Computed values

hybrid DFT (HSE06) gives BaCu₂As₄ (space group Fddd, no. 70) a calculated band gap of 0.00 eV.

r2SCAN+rVV10 gives Ba3P14 (space group P-3m1) a total magnetic moment per atom of 0.00 μB/atom.

DFT (r2SCAN) gives Li2Cu(CN)3 (space group P3m1) a heat of formation of -0.13 eV/atom.

hybrid DFT (HSE06) predicts that BaCd2(PO4)2 (space group R-3) has a calculated band gap of 4.48 eV.

DFT (r2SCAN) predicts that CsRhF6 (space group R-3) has a largest local moment of 1.02 μ_B, a spontaneous magnetization of 0.00 T and an energetic preference for ferromagnetism over the lowest-lying alternative ordering of -2 meV per magnetic atom.

DFT (PBE) predicts that SrCr2O4 (space group Fd-3m) has a total magnetic moment per atom of 0.86 μB/atom.

HSEsol gives Cs2LaInI6 (space group Fm-3m) a heat of formation of -1.43 eV/atom.

DFT (PBE) predicts that Li₃AgS₂ (space group Ibam, no. 72) has a mass density of 3.06 g/cc, an energy above the convex hull of competing phases of 5 meV/atom and a cohesive energy of 3.28 eV/atom.

r2SCAN+rVV10 gives PtSi₂As₂ (space group Cc, no. 9) a heat of formation of -0.38 eV/atom.

DFT (r2SCAN) gives LiCdGaF₆ (space group P3̄1c, no. 163) a mass density of 4.75 g/cc, an energy above the convex hull of competing phases of -17 meV/atom and a cohesive energy of 4.05 eV/atom.

hybrid DFT (HSE06) predicts that ordered Hf₀.₇Ti₀.₃O₂ (space group P2/c, no. 13) has a total magnetic moment per atom of 0.00 μB/atom.

DFT (r2SCAN) gives Au₃In₂Sn₄ (space group P3m1, no. 156) a shear elastic modulus of 11.4 GPa and a Young's modulus E of 32.4 GPa.

r2SCAN+D4 gives Si₂I₅ (space group P1̄, no. 2) a heat of formation of -0.23 eV/atom.

DFT (r2SCAN) gives LuU₂SbO₄ (space group P4/mmm, no. 123) a mass density of 10.50 g/cc, an energy above the convex hull of competing phases of 15 meV/atom and a cohesive energy of 6.70 eV/atom.

DFT (r2SCAN) gives EuIF (space group P4/nmm) a calculated minimum direct band gap of 1.48 eV.

DFT (r2SCAN) predicts that Na₂Te (space group P6₃/mmc, no. 194) has a heat of formation of -1.06 eV/atom. Experimentally, Na2Te (Fm-3m) has a formation enthalpy of -84 kcal/mol (298 K).

r2SCAN+U gives IrBO₃ (space group R3̄c, no. 167) a mass density of 9.05 g/cc and an energy above the convex hull of competing phases of 102 meV/atom.

DFT (r2SCAN) predicts that BeNiO₃ (space group P6₃/m, no. 176) has a volume per atom of 9.3 Å³ per atom.

r2SCAN+rVV10 gives LiAlS₂ (space group Pmc2₁, no. 26) a mass density of 2.09 g/cc, an energy above the convex hull of competing phases of 11 meV/atom and a cohesive energy of 4.34 eV/atom.

DFT (r2SCAN) gives NaCrF3 (space group Pnma) a volume per atom of 12.6 Å³ per atom.

r2SCAN+rVV10 gives ScO(OH) (space group Cmc2₁, no. 36) a heat of formation of -2.85 eV/atom. In experiments on ScO(OH) (orthorhombic), the formation enthalpy is -1093.3 kJ/mol, or -2.8328 eV/atom (298 K).

r2SCAN+rVV10 predicts that RbLuMg2Se4 (space group R-3m) has a volume per atom of 27.7 Å³ per atom.

RPBE gives (PH₄)(HF₂) (space group P4̄2₁m, no. 113) (compare: mixture) a RPBE equilibrium volume of 11.16 Å³ per atom and a RPBE enthalpy of formation ΔH_f at 0 K of -0.734 eV/atom.

a fit to the RPA's screening (on r2SCAN's bands) gives SrSiF₆ (space group F4̄3m, no. 216) a screening wave vector of 1.49 Å⁻¹.

DFT (r2SCAN) predicts that Zr₄BeC₄ (space group P3m1, no. 156) has a heat of formation of -0.87 eV/atom.

DFT (r2SCAN) gives CoPd₃Sn₄ (space group Pm, no. 6) a bulk modulus of 102 GPa.

r2SCAN+U gives Ba₂VMoO₆ (space group I4/mmm, no. 139) a total magnetic moment per atom of 0.00 μB/atom.

hybrid DFT (HSE06) predicts that half-Heusler ZrRhSb has a calculated minimum direct band gap of 2.49 eV.

r2SCAN+rVV10 predicts that scheelite-type AgReO₄ has a heat of formation of -1.43 eV/atom. Experiment gives AgReO4 (I41/a) a formation enthalpy of -735.8 kJ/mol, or -1.271 eV/atom (evaluated thermochemical data).

DFT (r2SCAN) gives MnPt₁₅Al₄ (space group P4/mmm, no. 123) (remark: the magnetic order is undecided) a largest local moment of 4.07 μ_B, a spontaneous magnetization of 0.18 T, an absolute DOS spin polarization at E_F of 9 % and an energetic preference for ferromagnetism over the lowest-lying alternative ordering of 1 meV per magnetic atom.

DFT (PBE) predicts that SrSiB₂O₆ (space group Ama2, no. 40) has a volume per atom of 11.1 Å³ per atom.

r2SCAN+U predicts that Ag₃Mo₂F₂₀ (space group P4/m, no. 83) has a total magnetic moment per atom of 0.00 μB/atom.